According to PBE+D3(BJ), 3R-molybdenum(IV) selenide (R3m) has a harmonic mean of the directional hole effective masses of 0.888 mₑ. In experiments on MoSe2 (P63/mmc), the hole mass is 0.6 m_e (monolayer, 80 K, micro-ARPES).
According to vdW-DF-cx, LiBiO3 (R-3) has a harmonic mean of the directional hole effective masses of 3.266 mₑ.
According to r²SCAN+D3(BJ), a free-standing 2D crystal of rhombohedral Se2 Sn1 Zn1 (R3m) (2 ML) has a harmonic mean of the directional hole effective masses of 0.255 mₑ.
According to PBE+D3(BJ), monoclinic Hf1 S1 Se5 Zr2 (Cm) (remark: doubtful: the gap is so narrow that the bands may be inverted) has a harmonic mean of the directional hole effective masses of 0.418 mₑ.
At the r2SCAN meta-GGA level, triclinic Cd1 In2 S3 Se1 (P1) shows a harmonic mean of the directional hole effective masses of 0.472 mₑ and a mixing enthalpy with respect to I-4 CdIn2Se4 and I-4 CdIn2S4 of 1.653 meV/atom.
At the DFT (PBEsol) level, MgZnGe2O4 (Pm) (remark: doubtful) shows a harmonic mean of the directional hole effective masses of 4.800 mₑ.
At the PBE+D3(BJ) level, a sheet of AuI (P42/ncm) (3 layers) shows a harmonic mean of the directional hole effective masses of 0.391 mₑ.
According to DFT-LDA, rhombohedral ordered In0.5Ga0.5Se (R3m) (remark: doubtful: the gap is so narrow that the bands may be inverted) has a harmonic mean of the directional hole effective masses of 0.080 mₑ.
According to DFT (PBEsol), K2Na2H4Se3S (Cm) has a harmonic mean of the directional hole effective masses of 0.789 mₑ.
According to revPBE, rhombohedral ordered Cs0.5Rb0.5I (R-3m) has a harmonic mean of the directional hole effective masses of 1.346 mₑ.
At the rev-vdW-DF2 level, InBr (Cmcm) shows a harmonic mean of the directional hole effective masses of 0.299 mₑ.
According to r²SCAN+D3(BJ)-ATM, tetragonal K2 La2 O12 Sn1 Zr3 (I4mm) (remark: doubtful) has a harmonic mean of the directional hole effective masses of 1.380 mₑ.